DFT results

We ran SOGGA on As2CeCoNi (space group P4/nmm) and found that its E_form is -0.89 eV per atom.
We ran WC on Sr2NiAu (space group P63/mmc) and found that its E_form is -0.27 eV per atom.
When FeHf3Sb2Zr3 (space group P-62m) is calculated with PET-OMat-S (machine-learned potential), the E_form is -0.51 eV per atom.
When CaO6V2 (space group P-31m) is calculated with LDA (remark: doubtful: it includes the strain energy of another functional's geometry), the E_form is -2.85 eV per atom. In experiments on CaO6V2 (C2/m), the formation enthalpy is -2329 kJ/mol, or -2.682 eV/atom (298 K, Kubaschewski's thermochemical tables).
We ran WC on Mg2Rb4SiSn (space group Amm2) and found that its E_form is -0.05 eV per atom.
When tetragonal Heusler CoRh2Sb is calculated with PBEsol, the E_form is -0.20 eV per atom.
We ran PET-MAD-S 1.6 (machine-learned potential) on Cd2SeSn3Te4 (space group R3m) and found that its E_form is -0.36 eV per atom.
We ran r2SCAN on BMoO4 (space group I-4) and found that its E_form is -2.11 eV per atom.
We ran rVV10 on HgSeSnTe (space group R3m) and found that its E_form is -0.20 eV per atom.
When Sc4InN5 (space group I4/m) is calculated with r2SCAN, the E_form is -1.74 eV per atom.
When HfO8Ta3 (space group I4/mmm) is calculated with r2SCAN, the E_form is -2.81 eV per atom.
We ran PET-OMat-S (machine-learned potential) on Pb5Se4Te (space group I4/m) and found that its E_form is -0.53 eV per atom.
We ran PBEsol on Pd5Si (space group P-62m) and found that its E_form is -0.31 eV per atom.
When AuNi2PdSn2 (space group P4/nmm) is calculated with PBEsol, the E_form is -0.23 eV per atom.
We ran optB88-vdW on Ag3Sn (space group Imm2) and found that its E_form is 0.05 eV per atom. When Ag3Sn (Pmmn) is measured, the formation enthalpy is -18.8 kJ/mol, or -0.0486 eV per atom (extrapolated from measurements at 327 to 427 K, at 298 K, by electromotive force measurements).
When Au5GaP (space group P4/mmm) is calculated with AM05, the E_form is 0.07 eV per atom.
We ran MACE-MPA-0 (machine-learned potential) on Hf8Ta (space group I4/mmm) and found that its E_form is 0.10 eV per atom.
When C6H6S4 (space group P2_1) is calculated with LDA (remark: doubtful: it includes the strain energy of another functional's geometry), the E_form is 0.09 eV per atom.
When Hg2MgTe3 (space group Cc) is calculated with SevenNet-0 (machine-learned potential), the E_form is -0.41 eV per atom.
We ran GAM on BiGeLiS3 (space group P3m1) and found that its E_form is -0.42 eV per atom.
We ran r2SCAN on AlPt4Zn3 (space group I4/mmm) and found that its E_form is -0.76 eV per atom.
We ran LDA on AlCu2GaNi2Ru2 (space group P4mm) (remark: doubtful: it includes the strain energy of another functional's geometry) and found that its E_form is -0.14 eV per atom.
When Sc2Al2B3N7 (space group Imm2) is calculated with SevenNet-0 (machine-learned potential), the E_form is -1.00 eV per atom.
We ran r²SCAN+SOC on AsS4Sb2 (space group R-3m) (remark: doubtful: it includes the strain energy of another functional's geometry) and found that its E_form is -0.06 eV per atom.
We ran r²SCAN+rVV10 on Mo2Te6Ti (space group C2/m) and found that its E_form is -0.41 eV per atom.
We ran rSCAN on CsKNa2Te2 (space group I-4m2) (remark: doubtful: it includes the strain energy of another functional's geometry) and found that its E_form is -1.18 eV per atom.
We ran LDA on Ca2CdO2S2Zn (space group P3m1) and found that its E_form is -2.06 eV per atom.
We ran BEEF-vdW on PbSnS2 (space group P4/mmm) and found that its E_form is -0.56 eV per atom.
We ran SevenNet-0 (machine-learned potential) on Eu2GeN2O2 (space group P-3m1) and found that its E_form is -1.22 eV per atom.
We ran r2SCAN on Cu3Pt2 (space group I4/mmm) and found that its E_form is -0.15 eV per atom.
When Mg2PbSe3 (space group P2_1/m) is calculated with r2SCAN (remark: doubtful: it includes the strain energy of another functional's geometry), the E_form is -1.14 eV per atom.
We ran SevenNet-l3i5 (machine-learned potential) on SeTeTi2 (space group P-6m2) and found that its E_form is -0.86 eV per atom.